Simulation summary

TiNi3Al2 [P4/mmm] by GGA-PBEsol → average volume per atom 12.2 Å³/atom
MoS3 [Imma] by GFN1-xTB (tight binding) → average volume per atom 19.4 Å³/atom
wurtzite MgS [P6_3mc] by LDA → average volume per atom 22.3 Å³/atom; vs lab value: MgS (Fm-3m): volume 17.61 Å³/atom (diffraction)
bismuthinite (Bi2S3) [Pnma] by r2SCAN+D3(BJ)-ATM → average volume per atom 25.2 Å³/atom; vs lab value: volume 25.35 Å³/atom (diffraction)